Calculated properties

DFT (r2SCAN) gives orthorhombic CrAs2 in Pnnm, No. 58 (spins parallel) (remark: doubtful: so small a gap may close between the k-points) a theoretical E_gap of 0.0 eV. SCAN gives tetragonal NaAlTiSe4 in I-4, No. 82 a theoretical E_gap of 1.8 eV. HISS predicts that Mo3Co2NiSi3 in P3m1 has a theoretical E_gap of 0.0 eV. N12-SX gives tetragonal Mg2Hf2Sc in I4/mmm, No. 139 a theoretical E_gap of 0.0 eV. DFT (PBEsol) gives orthorhombic V2Sn in Cmcm, No. 63 (on the lattice of V2Al) a theoretical E_gap of 0.0 eV. GW (G₀W₀@r2SCAN) predicts that monoclinic La2Sc3GaN6 in Pm, No. 6 (on the lattice of Y2Sc3GaN6) has a theoretical E_gap of 0.4 eV. hybrid DFT (HSE06) gives monoclinic Ge2HfZrO6 in Pm, No. 6 a theoretical E_gap of 4.7 eV. DFT (r2SCAN) gives monoclinic Au4Ag2Li3 in C2/m, No. 12 (on the lattice of Au4Cu2Li3) a theoretical E_gap of 0.0 eV. DFT (PBEsol) gives Rh3Pt4 in Immm (-1.2% uniaxial strain along [001]) a theoretical E_gap of 0.0 eV. hybrid DFT (HSE06) predicts that tetragonal Ca4SnTe5 in I4/mmm, No. 139 (at 4.5 GPa) has a theoretical E_gap of 0.8 eV. mBEEF predicts that orthorhombic FeGa2 in Fddd, No. 70 has a theoretical E_gap of 0.2 eV. DFT (r2SCAN) gives TaPd7 in I4/mmm (+3% biaxial strain in the (110) plane, other dimensions held) a theoretical E_gap of 0.0 eV. DFT (PBEsol) predicts that Ti2SiGe in C2/m (-0.5% biaxial strain in the (100) plane) has a theoretical E_gap of 0.0 eV. TM gives trigonal HfTi2Te6 in P-31m, No. 162 (+1.2% biaxial strain in the (0001) plane) a theoretical E_gap of 0.0 eV. DFT (r2SCAN) predicts that tetragonal Ca4Zn2N2BiSb in P4/mmm, No. 123 (+3% shear strain between [001] and [110]) has a theoretical E_gap of 0.0 eV. Measurements on unstrained CaCuO2 (P4/mmm) find a band gap of 1.5 eV. rMS-RPBEl predicts that infinite-layer CaCuO2 (+5.4% shear strain between [001] and [100]) has a theoretical E_gap of 0.0 eV. r2SCANh predicts that half-Heusler YNiSb has a theoretical E_gap of 0.7 eV. AM05 gives monoclinic Ba5SnS6 in C2/m, No. 12 (-1.5% biaxial strain in the (100) plane) a theoretical E_gap of 2.0 eV. PBEsol+DMFT predicts that cubic Ti3MnPt12 in Im-3m, No. 229 (on the lattice of MnCr3Pt12) has a theoretical E_gap of 0.0 eV. SCAN+rVV10 predicts that tetragonal In4SnSb2Se in I-42m, No. 121 has a theoretical E_gap of 0.0 eV. r2SCANh gives Rb2MgCdF6 in Fm-3m (+2% biaxial strain in the (001) plane, other dimensions held) a theoretical E_gap of 6.7 eV. hybrid DFT (HSE06) predicts that orthorhombic PtNiCuAl in Pmmm, No. 47 has a theoretical E_gap of 0.0 eV. As measured, Li3GaN2 (Ia-3) has an optical gap of 4.15 eV (Li3AlN2 type, 298 K, optical absorbance and photoacoustic). DD-RSH-CAM+SOC predicts that cubic Li3GaN2 in Ia-3, No. 206 has a theoretical E_gap of 4.5 eV. DFT (LDA) gives orthorhombic AuRhGeS4 in Imma, No. 74 (-0.75% biaxial strain in the (100) plane) a theoretical E_gap of 0.4 eV. DFT (r2SCAN) gives tetragonal Fe7Ir in P4/mmm, No. 123 a theoretical E_gap of 0.0 eV. Experiment gives ZrSSe (P-3m1) a band gap of 1.46 eV (single crystal, n-type, approximate). HSE06+D3(BJ) gives ZrSSe in Cm (on the lattice of MoSSe) a theoretical E_gap of 0.0 eV. RS-DDH gives orthorhombic In3AlP3As in Pmm2, No. 25 a theoretical E_gap of 1.4 eV. hybrid DFT (HSE06) predicts that rhombohedral In4Al3P5As2 in R3m, No. 160 has a theoretical E_gap of 1.8 eV. Measurements on unstrained Li3VO4 (Pmn21) find an optical gap of 3.87 eV (single crystal, UV-visible transmission edge). sX-LDA gives Li3VO4 in P2/c (-1% uniaxial strain along [010]) a theoretical E_gap of 3.7 eV. DFT (PBEsol) predicts that rhombohedral K2ScTlCl6 in R3, No. 146 has a theoretical E_gap of 3.5 eV. DFT (PBEsol) predicts that cubic MnIn12 in Im-3, No. 204 has a theoretical E_gap of 0.0 eV. DFT (PBEsol) gives monoclinic SrPt4Sb6 in C2/c, No. 15 a theoretical E_gap of 0.0 eV.